[DFT (PBE)] In₂GaAlO₆ (Cm, monoclinic) (remark: doubtful): harmonic average of the effective mass of holes over crystal directions = 3.492 m0
[DFT (PBE)] MgO (Fm3̄m, cubic), ε_biax = -1.2% in the (111) plane: cell parameter a = 4.219 angstrom, calculated density = 3.566 g/cc, ⟨d_NN⟩ = 2.109 angstrom, shortest Mg–neighbor distance in the first coordination shell = 2.109 angstrom, longest Mg bond length in the first coordination shell = 2.109 angstrom, (111) out-of-plane strain = 0.397 % [experiment: unstrained MgO (periclase, cubic, Fm-3m): density = 3.6 g/cm³; unstrained MgO (rocksalt, Fm-3m): a = 4.214 Å (single crystal, XRD 002 reflection)]
[DFT (PBE)] CuPt-ordered In₀.₅Ga₀.₅As, ε_biax = +1% in the (0001) plane, all other strains zero: ⟨d_NN⟩ = 2.552 angstrom, shortest Ga–neighbor distance in the first coordination shell = 2.492 angstrom, longest Ga bond length in the first coordination shell = 2.578 angstrom
[HSE06 hybrid DFT] InGa2P2Sb (I-4m2), on the lattice of InGa2As2Sb: computed minimum direct band gap = 0.594 eV
[MS2] beta-CuCl (remark: doubtful: it includes the strain energy of another functional's geometry): energy relative to the I41/amd phase = 46.06 meV/atom
[DFT (PBEsol)] zinc-blende GaN (F4̄3m, cubic), ε = +1.5% along [111], all other strain components zero: lowest optical phonon frequency at Γ (imaginary shown as negative) = 515.6 1/cm
[PBE0@PBE] NaAuF₄ (I4/mcm, tetragonal): computed minimum direct band gap = 4.887 eV
[rev-vdW-DF2] Bi₂SbGaTe₆ (Cm, monoclinic), ε_biax = -0.75% in the (100) plane: E(ε) − E(0) = 0.695 meV/atom, average in-plane stress (tensile positive) = -0.423 GPa